DFT results

Within PBE+D3(BJ), S1 Se1 W1 [P-3m1] is found to have an enthalpy of formation of -0.8 eV per atom.

Within r2SCAN+rVV10, Nb6GaGe [Pm-3] (remark: doubtful: it includes the strain energy of another functional's geometry) is found to have an enthalpy of formation of -0.3 eV per atom.

As2 Pt1 [P-3m1] was studied in PBE, where its enthalpy of formation equals -0.2 eV per atom. In the lab, As2 Pt1 (Pa-3) shows a formation enthalpy of -175.7 kJ/mol (powder, 298 K, torsion effusion decomposition pressures).

Within r²SCAN, Sr2Ca2AsPBr2 [I4/mmm] (remark: doubtful: it includes the strain energy of another functional's geometry) is found to have an enthalpy of formation of -1.7 eV per atom.